{"formula": "GaNi11Ge4Si2O24", "sg": "P-3m1, no. 164", "xc": "DFT-r2SCAN", "remark": "the magnetic order is undecided", "highest magnetic moment on any atom [Bohr magnetons]": 1.64, "μ0M [T]": 0.60, "abs(P(EF)) [%]": 94, "min(E_non-FM) − EFM [meV per magnetic atom]": 0.0}
{"formula": "Hf4Gd2O11", "sg": "Cm, no. 8", "xc": "DFT-r2SCAN", "compression modulus [GPa]": 218}
{"formula": "Sn2SbAs3", "sg": "Immm", "xc": "DFT (LDA)", "modulus of elasticity in shear [GPa]": 37, "tensile modulus [GPa]": 97}
{"formula": "NbTi", "sg": "Cmmm, no. 65", "xc": "DFT-r2SCAN", "density ρ [g/cc]": 6.63, "cohesive energy [eV/atom]": 5.51, "N(EF) [per eV per atom]": 1.483}
{"formula": "Mo2TiN2", "sg": "R-3m, no. 166", "xc": "vdW-DF-cx", "density ρ [g/cc]": 8.12, "energy above the lowest-energy combination of other phases [meV/atom]": 91, "N(EF) [per eV per atom]": 0.47}
{"formula": "TiSnO3", "sg": "R3m", "experimental value": "TiSnO3 (R-3): band gap 1.82 eV (powder, diffuse reflectance)", "xc": "DFT-HSE06", "computed Eg^dir [eV]": 2.89, "computed band gap with SOC [eV]": 2.71, "density ρ [g/cc]": 5.67, "energy above the lowest-energy combination of other phases [meV/atom]": 137}
{"formula": "BePO2N", "sg": "Cc", "case": "temperature: 300", "xc": "DFT-r2SCAN", "max. principal κL (300 K, BTE, r2SCAN) [W/(m K)]": 59.89, "lattice contribution to the thermal conductivity at 300 K (directional average, single isotope per element, r2SCAN + BTE) [W/(m K)]": 52.40, "four-phonon scattering fraction for heat-carrying modes at 300 K from the Boltzmann transport equation with r2SCAN [%]": 7.0, "κ-weighted median phonon MFP (r2SCAN, BTE, 300 K) [nm]": 124.4, "lattice thermal conductivity κa at 300 K from r2SCAN BTE calculations [W/(m K)]": 53.00, "lattice thermal conductivity along the b axis at 300 K (BTE, r2SCAN) [W/(m K)]": 47.36}
{"formula": "WFe3O6", "sg": "P1, no. 1", "xc": "r2SCAN+U", "density ρ [g/cc]": 6.70, "energy above the lowest-energy combination of other phases [meV/atom]": 36}
{"formula": "Cs2HfO3", "sg": "Cmce", "case": "(010) surface", "xc": "DFT-r2SCAN", "surface formation energy [J m-2]": 0.16}
{"formula": "Be2SeS", "sg": "Pna21", "xc": "DFT-r2SCAN", "max. principal κL (300 K, BTE, r2SCAN) [W/(m K)]": 47.56}
{"formula": "zircon-type hafnium(IV) silicate", "case": "temperature: 300", "experimental value": "thermal conductivity 13.3 W/(m K) (polycrystal, 97.6% dense, 303 K, laser flash and hot disk)", "xc": "Boltzmann equation in r2SCAN", "isotropic average of the lattice thermal conductivity at 300 K at the r2SCAN level [W/(m K)]": 20.3, "smallest eigenvalue of the κL tensor at 300 K (r2SCAN-BTE) [W/(m K)]": 19.35, "max/min LTC anisotropy at 300 K (DFT-r2SCAN + BTE)": 1.15, "mean phonon Γ/ω at 300 K (r2SCAN BTE) [%]": 1.00, "fraction of the phonon thermal conductivity carried by interband tunneling at 300 K (r2SCAN BTE) [%]": 1.59}
{"formula": "MoAlO3", "sg": "P21/m, no. 11", "xc": "HSE06 with independent particles, at long wavelengths", "static-limit birefringence Δn(0) at the HSE06 independent-particle level": 0.149, "HSE06 independent-particle refractive index in the long-wavelength limit": 1.98}